As measured, unstrained NaPN2 (I-42d) has a volume of 10.78 Å³/atom (diffraction). We ran DFT-PBE on chalcopyrite-type NaPN2 (biaxial ε_∥ = -0.8%, (001) plane) and found that its volume is 11.1 Å³/atom.

When rhombohedral ZnGa2S4 (R-3m, #166) is calculated with PET-OMAD-S+D3(BJ) (machine-learned potential), the volume is 19.2 Å³/atom.

Experiment gives Cu2NiSn (Fm-3m) a volume of 13.26 Å³/atom (diffraction). When monoclinic Cu2NiSn (Pm, #6) is calculated with DFT-PBEsol, the volume is 13.3 Å³/atom.

We ran TPSS on cubic CsBaI3 (Pm-3m, #221) and found that its volume is 63.3 Å³/atom.

Experiment gives La4MnOS6 (P63mc) a volume of 22.12 Å³/atom (diffraction). We ran DFT (r2SCAN) on hexagonal La4MnOS6 (P6_3mc, #186) (remark: not the ground state) and found that its volume is 22.4 Å³/atom.

In the lab, unstrained RbH (Fm-3m) shows a volume of 27.50 Å³/atom (diffraction). When rock-salt RbH (Fm-3m, #225) (biaxial ε_∥ = -2%, (001) plane) is calculated with DFT (LDA), the volume is 23.7 Å³/atom.

When rhombohedral PtBiSb (R3, #146) (biaxial ε_∥ = -1%, (0001) plane) is calculated with DFT (r2SCAN), the volume is 24.1 Å³/atom.

We ran DFT-PBEsol on trigonal Sc2InN3 (P-3m1, #164) (+2% uniaxial strain parallel to [0001]) and found that its volume is 11.9 Å³/atom.

When orthorhombic Ga3AlSb4 (Amm2, #38) (+2% uniaxial strain parallel to [010]) is calculated with DFT-PBE, the volume is 30.6 Å³/atom.

When hexagonal GeSb (P6_3/mmc, #194) is calculated with DFT-PBE, the volume is 24.8 Å³/atom.

We ran DFT-PBEsol on rhombohedral CsHgAs3O6 (R3, #146) (biaxial ε_∥ = +2%, (0001) plane) and found that its volume is 20.6 Å³/atom.

We ran DFT-PBEsol on monoclinic Li2TaNbO6 (C2/m, #12) and found that its volume is 11.9 Å³/atom.

When Sn4SiGe5 (Imm2) (+3% uniaxial strain along [010]) is calculated with DFT-PBE, the volume is 28.8 Å³/atom.

We ran DFT-PBEsol on ZnSnO3 (R3c) and found that its volume is 11.6 Å³/atom.

We ran DFT-PBE on Cd2SSe (R3m) (+0.5% biaxial strain in the (0001) plane) and found that its volume is 28.1 Å³/atom.

When rhombohedral BiSbSeTe2 (R3m, #160) is calculated with r2SCAN+D3(BJ), the volume is 31.9 Å³/atom.